DFT results

| compound | symmetry | case | functional | calculated band gap [eV] | experimental value |
|---|---|---|---|---|---|
| Al4As3Bi | P-43m | - | LAK | 0.98 | - |
| ordered In₀.₂₅Ga₀.₂₅Al₀.₅Sb | P4̄m2 | - | hybrid DFT (HSE06) | 1.13 | - |
| VTe2 | P-6m2 | - | hybrid DFT (HSE06) | 0.50 | - |
| InRhHf₄ | P4/mmm | +2.4% biaxial strain in the (001) plane | hybrid DFT (HSE06) | 0.00 | - |
| NaRb₅SOTe | P4mm | - | hybrid DFT (HSE06) | 2.12 | - |
| SnN₂ | Pa3̄ | - | DD-r²SCANH | 2.44 | - |
| CuAgCa | P4/nmm | on the lattice of CaMgCu | hybrid DFT (HSE06) | 0.00 | - |
| BAl₃P₃Sb | Amm2 | - | DFT (PBEsol) | 0.61 | - |
| 4H-zinc sulfide | - | at 2.5 GPa | hybrid DFT (HSE06) | 3.43 | ZnS (4H, P63mc) at ambient pressure: band gap 3.85 eV |
| hexagonal C40 titanium disilicide | - | - | hybrid DFT (HSE06) | 0.00 | TiSi2 (Fddd): band gap 0 eV (a metal, no gap) |
| Ti₂S | P6₃/mmc | on the lattice of Zr2S | DFT (r2SCAN) | 0.00 | unstrained Ti2S (Pnnm): band gap 0 eV (metallic, no gap) |
| ordered Sn₀.₄Ge₀.₆S₀.₄Te₀.₆ | Cm | - | hybrid DFT (HSE06) | 0.78 | - |